Calculated properties

| Formula | Symmetry | System | Functional | Volume [Å³ per atom] | expt. |
|---|---|---|---|---|---|
| rhombohedral calcium mercury fluoride (CaHgF₃) | R3c, rhombohedral | - | r²SCAN | 17 | - |
| rhombohedral AsCdGeP | R3m, rhombohedral | - | SevenNet-l3i5 (machine-learned potential) | 25 | - |
| Sr2Mn3Ge5 | Ibam | - | GGA-PBE | 20 | - |
| rhombohedral iron palladium silicide (FePdSi₄) | R3̄m, rhombohedral | -2.25% biaxial strain in the (0001) plane | PET-OMAD-S (machine-learned potential) | 14 | - |
| monoclinic zirconium sulfide (ZrS₂) | P2₁/c, monoclinic | - | GFN1-xTB (tight binding) | 21 | - |
| orthorhombic lead zirconium titanium oxide (Pb₃Zr₂TiO₉) | Amm2, orthorhombic | -1% biaxial strain in the (001) plane | SevenNet-l3i5+D3(BJ) (machine-learned potential) | 14 | - |
| orthorhombic AsGaIn₃PSb₂ | Pmm2, orthorhombic | -3% uniaxial strain along [001] | PBE+D3 | 30 | - |
| ZrTi2VSi4 | Pmmm | at 3 GPa | r²SCAN+D3(BJ)-ATM | 14 | - |
| rhombohedral scandium chloride (ScCl₃) | R3̄, rhombohedral | - | PET-OMat-S+D3(BJ) (machine-learned potential) | 26 | volume 26.11 Å³/atom (293 K, diffraction) |
| 2H-WSe2 | P63/mmc | - | GFN1-xTB (tight binding) | 19 | volume 20.15 Å³/atom (diffraction) |
| cubic intermetallic Sc₂PtGa | Fm3̄m, cubic | - | LDA | 17 | - |
| zinc-blende GaN | F4̄3m, cubic | - | rSCAN | 12 | GaN (P63mc): volume 11.52 Å³/atom (diffraction) |